First-principles data

HgGaSbTe (Pmn21) | r2SCAN+rVV10 | volume 31.2 Å³ per atom
trigonal TiMg2N2 (P-3m1, No. 164) | r2SCAN+rVV10 | volume 12.0 Å³ per atom
triclinic Nb2Te4O13 (P-1, No. 2) | r²SCAN | volume 14.7 Å³ per atom; vs observed: volume 14.45 Å³/atom (diffraction)
hexagonal AlNb3C2 (P63/mmc, No. 194) | PBEsol | volume 13.2 Å³ per atom
monoclinic Al2Ga2GeO8 (C2/m, No. 12) | HSE06 | volume 10.2 Å³ per atom
Sr3Mg2In (P-3m1) | r²SCAN | volume 35.2 Å³ per atom
rhombohedral ZnMg4Se5 (R3m, No. 160) | r²SCAN | volume 25.5 Å³ per atom
trigonal Sn2La4I3 (P-3m1, No. 164) | vdW-DF-cx | volume 36.9 Å³ per atom
tetragonal GaCr2 (I4/mmm, No. 139) | r²SCAN | volume 13.6 Å³ per atom
monoclinic Hf4N3 (C2/m, No. 12) | r²SCAN | volume 13.2 Å³ per atom
cubic Sc2ZnO4 (Fd-3m, No. 227) | r2SCANh | volume 11.8 Å³ per atom
orthorhombic AuY2Si3 (Fddd, No. 70) | r²SCAN | volume 19.8 Å³ per atom
tetragonal Ga8CoSc2 (P4/mmm, No. 123) | r²SCAN | volume 16.1 Å³ per atom
orthorhombic La5P4Te (Immm, No. 71) | r2SCAN+rVV10 | volume 28.8 Å³ per atom
triclinic rhenium ditelluride (P-1, No. 2) | HSE06+D3 | volume 23.6 Å³ per atom
tetragonal Al6NbZr (P4/mmm, No. 123) | r²SCAN | volume 16.6 Å³ per atom
cubic Mn23Th6 (Fm-3m, No. 225) | r²SCAN | volume 18.3 Å³ per atom; vs observed: volume 16.93 Å³/atom (diffraction)
palmierite-type Nb2Ba3O8 | r2SCANh | volume 17.4 Å³ per atom; vs observed: volume 17.29 Å³/atom (diffraction)
monoclinic PtLa2Si2 (C2/m, No. 12) | r²SCAN | volume 23.3 Å³ per atom
scheelite-type SrMoO4 (I41/a) | r²SCAN | volume 14.6 Å³ per atom; vs observed: volume 14.55 Å³/atom (diffraction)
Li2ThCl6 (P-31m) | r²SCAN | volume 24.3 Å³ per atom
C14 ZrAl2 (P63/mmc) | r²SCAN | volume 17.6 Å³ per atom
orthorhombic Hf2Zn3O7 (Cmc21, No. 36) | r²SCAN | volume 11.3 Å³ per atom
3R-niobium diselenide (R3m, No. 160) | vdW-DF3-opt2 | volume 21.6 Å³ per atom; vs observed: volume 21.62 Å³/atom (diffraction)
Mg2Sn2AsP3 (C2) | r2SCAN+rVV10 | volume 25.4 Å³ per atom
monoclinic NiSc2Si (P21/m, No. 11) | r²SCAN | volume 17.5 Å³ per atom
orthorhombic La2Sr2O5 (Cmcm, No. 63) | r2SCAN+rVV10 | volume 17.3 Å³ per atom
tetragonal PbCu2Er2 (P4/mbm, No. 127) | r²SCAN | volume 20.8 Å³ per atom
tetragonal bismuth oxyselenide (I4/mmm, No. 139) | r2SCAN+rVV10 | volume 18.4 Å³ per atom; vs observed: volume 18.49 Å³/atom (diffraction)
triclinic V2ScO6 (P-1, No. 2) | r2SCAN+U | volume 11.2 Å³ per atom
rhombohedral Cu2BaGe (R-3m, No. 166) | r²SCAN | volume 22.0 Å³ per atom
tetragonal Al2BeTe4 (I-4, No. 82) | HSE06 | volume 28.9 Å³ per atom